{"formula": "NiCu2Al", "sg": "P2/m", "case": "+3.6% biaxial strain in the (010) plane, other dimensions held", "xc": "PBEsol", "calculated E_gap [eV]": 0.0}
{"formula": "NbSiC2", "sg": "P63mc", "case": "at 6 GPa", "xc": "PBE", "calculated E_gap [eV]": 0.0}
{"formula": "monoclinic ordered ZrSi0.5Ge1.5N4", "sg": "Cm", "xc": "HSE06@PBE", "calculated E_gap [eV]": 2.1}
{"formula": "monoclinic ordered Hf0.5Ti0.5S2", "sg": "P2/m", "case": "+1.5% shear strain between [010] and [001]", "xc": "HSE06", "calculated E_gap [eV]": 0.8}
{"formula": "aluminium nitride (AlN)", "case": "-0.5% biaxial strain in the (0001) plane", "xc": "GW (G0W0 from PBE)", "calculated E_gap [eV]": 5.6, "lab value": "unstrained AlN (P63mc): band gap = 6.28 eV"}
{"formula": "tetragonal Sr4As2O", "sg": "I4/mmm", "xc": "HSE06@PBE", "calculated E_gap [eV]": 1.9}
{"formula": "TaWMo2", "sg": "P2/m", "case": "+2% biaxial strain in the (001) plane, other dimensions held", "xc": "revPBE", "calculated E_gap [eV]": 0.0}
{"formula": "AuAgTe4", "sg": "P2/c", "case": "+0.75% uniaxial strain along [010]", "xc": "r2SCAN", "calculated E_gap [eV]": 0.0, "lab value": "unstrained AuAgTe4 (P2/c): band gap = 0 eV (metallic, no gap)"}
{"formula": "BCT-zinc monoxide", "case": "at 6 GPa", "xc": "LDA", "calculated E_gap [eV]": 1.2, "lab value": "ZnO (phase not stated) at ambient pressure: band gap = 3.37 eV (direct, bulk, approximate)"}
{"formula": "trigonal Ge2Sc2Se5", "sg": "P-3m1", "case": "on the lattice of Ge2Ga2Se5", "xc": "HSE06", "calculated E_gap [eV]": 1.1}
{"formula": "orthorhombic TiPtSi", "sg": "Pnma", "case": "+1.6% biaxial strain in the (001) plane", "xc": "HSE06", "calculated E_gap [eV]": 0.2}
{"formula": "orthorhombic Sc2TiGeO7", "sg": "Cmc21", "xc": "PBE", "calculated E_gap [eV]": 3.1}
{"formula": "CrGaS2Cl2", "case": "2D sheet", "xc": "PBEsol", "calculated E_gap [eV]": 0.2}
{"formula": "tetragonal CaMnPb2", "sg": "I4/mmm", "case": "on the lattice of SrMnPb2", "xc": "PBEsol", "calculated E_gap [eV]": 0.0}
{"formula": "hexagonal gallium mononitride (GaN)", "sg": "P-6m2", "xc": "HSE06+D3(BJ)", "calculated E_gap [eV]": 0.0, "lab value": "GaN (P63mc): band gap = 3.4 eV (bulk)"}
{"formula": "monoclinic Zr2N2O", "sg": "P21/m", "case": "started as P-1", "xc": "r2SCAN", "calculated E_gap [eV]": 1.4}
{"formula": "monoclinic MnSb2S4", "sg": "C2/m", "case": "-1.5% biaxial strain in the (001) plane", "xc": "HSEsol", "calculated E_gap [eV]": 1.6, "lab value": "unstrained MnSb2S4 (phase not stated): band gap = 1.0 eV (600 to 750 K, thermal gap, electrical conductivity)"}
{"formula": "trigonal ordered GaTe0.25Se0.75", "sg": "P3m1", "case": "+1.2% uniaxial strain along [11-20]", "xc": "PBE0@PBE", "calculated E_gap [eV]": 1.7}
{"formula": "tetragonal SiGe5", "sg": "I-4m2", "case": "at 4.5 GPa", "xc": "PBEsol", "calculated E_gap [eV]": 0.3}
{"formula": "hexagonal tungsten(IV) sulfide (WS2)", "sg": "P63/mmc", "case": "+2.4% biaxial strain in the (0001) plane", "xc": "r2SCAN", "calculated E_gap [eV]": 0.8, "lab value": "unstrained WS2 (P63/mmc): band gap = 1.35 eV (indirect)"}
{"formula": "hexagonal tungsten dinitride (WN2)", "sg": "P63/mmc", "case": "+1.2% uniaxial strain along [0001]", "xc": "PBE0@PBE", "calculated E_gap [eV]": 2.5}
{"formula": "hexagonal WMo2VSe8", "sg": "P-6m2", "xc": "PBE+D3(BJ)", "calculated E_gap [eV]": 0.0}
{"formula": "trigonal NaInB2C2", "sg": "P-3m1", "case": "at 6 GPa", "xc": "PBEsol", "calculated E_gap [eV]": 0.0}
{"formula": "Ni4Si3Ge", "sg": "Pm", "xc": "LDA", "calculated E_gap [eV]": 0.0}